DFT results

## orthorhombic TiWSi<sub>2</sub>O<sub>8</sub> (Imm2)
MACE-MPA-0 (machine-learned potential) results
volume: 9.7 Å³ per atom

## monoclinic Hf<sub>2</sub>PtSe<sub>3</sub>STe<sub>2</sub> (Cm), (001) biaxial strain, ε = +2%
r2SCAN+D3(BJ) results
volume: 25.9 Å³ per atom

## AtCl3 (Cmc21)
rVV10 results
volume: 30.8 Å³ per atom

## hexagonal ScAgO<sub>2</sub> (P6<sub>3</sub>/mmc), under an applied pressure of 8 GPa
PET-OMAD-S (machine-learned potential) results
volume: 12.8 Å³ per atom

## LaNi4Ag (F-43m)
DFT-PBEsol results
remark: doubtful
volume: 14.4 Å³ per atom

## Lu3AsS2 (P-3m1)
rev-vdW-DF2 results
volume: 20.2 Å³ per atom

## orthorhombic Ag<sub>2</sub>Cu<sub>2</sub>Al<sub>5</sub>In<sub>3</sub> (Fmm2)
DFT-PBEsol results
volume: 18.8 Å³ per atom

## tetragonal Sr<sub>2</sub>ScSbO<sub>6</sub> (I4/m), (110) biaxial strain, ε = +0.8%
DFT-r2SCAN results
volume: 13.2 Å³ per atom

## orthorhombic TiIr (Cmmm), (001) biaxial strain, ε = +0.75%
DFT-PBEsol results
volume: 14.7 Å³ per atom
experiment: unstrained TiIr (P4/mmm): volume 14.74 Å³/atom (diffraction)

## cubic ScNi<sub>4</sub>Cd (F-43m)
WC results
volume: 13.0 Å³ per atom

## rhombohedral HgGa<sub>4</sub>As<sub>4</sub>S (R3m)
r2SCAN+D3(BJ) results
volume: 22.9 Å³ per atom

## triclinic AgAuBr<sub>2</sub>Cl<sub>2</sub> (P-1)
SevenNet-0+D3(BJ) (machine-learned potential) results
volume: 25.8 Å³ per atom

## rhombohedral Cs<sub>2</sub>Rb<sub>2</sub>BeP<sub>2</sub> (R-3m)
BEEF-vdW results
volume: 40.3 Å³ per atom

## rhombohedral Li<sub>4</sub>RaSb<sub>2</sub> (R-3m), (0001) biaxial strain, ε = -1%
PET-MAD-S 1.6 (machine-learned potential) results
volume: 25.5 Å³ per atom

## tetragonal TiTaMg<sub>2</sub> (P4/mmm)
DFT-r2SCAN results
volume: 19.1 Å³ per atom

## monoclinic Be<sub>2</sub>Zn<sub>2</sub>TeSe<sub>3</sub> (Pm), (100) biaxial strain, ε = +2%
DFT-PBEsol results
volume: 21.4 Å³ per atom

## tetragonal LaY<sub>3</sub>Fe<sub>4</sub>C<sub>4</sub> (I4mm)
vdW-DF3-opt1 results
volume: 14.9 Å³ per atom

## tetragonal ordered Si<sub>0.125</sub>Ge<sub>0.875</sub> (P-4m2), uniaxially strained by -3% along [110]
HISS results
volume: 21.8 Å³ per atom

## monoclinic Ba<sub>2</sub>Rh<sub>2</sub>Si<sub>3</sub>Ge<sub>3</sub> (C2), uniaxially strained by -1.5% along [001]
BEEF-vdW results
volume: 20.7 Å³ per atom

## monoclinic Y<sub>2</sub>Co<sub>2</sub>RhSi (C2/m)
DFT-r2SCAN results
volume: 15.8 Å³ per atom

## Ga6N2P3As (P3m1)
DFT-HSE06 results
volume: 17.6 Å³ per atom

## monoclinic ordered ZrS<sub>1.5</sub>Se<sub>0.5</sub> (C2/m)
HSE06+D3(BJ) results
volume: 22.6 Å³ per atom

## rhombohedral Zr<sub>2</sub>PdAl<sub>3</sub> (R-3m), uniaxially strained by -1.5% along [1-100]
DFT-PBEsol results
volume: 16.9 Å³ per atom

## tetragonal ZrIrNiSi<sub>2</sub> (I-4m2)
SevenNet-0 (machine-learned potential) results
volume: 14.9 Å³ per atom

## hexagonal SrPt<sub>2</sub>Ag<sub>3</sub> (P6/mmm)
BEEF-vdW results
volume: 21.4 Å³ per atom

## cubic Mg<sub>2</sub>Ag<sub>6</sub>B (Fm-3m)
PET-MAD-S 1.6 (machine-learned potential) results
volume: 16.7 Å³ per atom

## orthorhombic tungsten diboride (WB<sub>2</sub>) (Cmmm)
MACE-MPA-0 (machine-learned potential) results
volume: 8.8 Å³ per atom
experiment: WB2 (P6/mmm): volume 8.03 Å³/atom (diffraction)

## Ge6SiC (P3m1)
DFT-r2SCAN results
volume: 19.7 Å³ per atom

## tetragonal BaGa<sub>2</sub>Ge<sub>2</sub> (I4/mmm)
DFT-PBEsol results
volume: 22.7 Å³ per atom

## Ga2TeS (P63mc), +1.6% biaxial strain in the (0001) plane
rVV10 results
volume: 27.6 Å³ per atom

## orthorhombic BaMg<sub>2</sub>S<sub>3</sub> (Immm)
BLYP results
volume: 24.8 Å³ per atom

## monoclinic Nb<sub>6</sub>Cr (C2/m), uniaxially strained by -1% along [100]
DFT-PBEsol results
volume: 16.6 Å³ per atom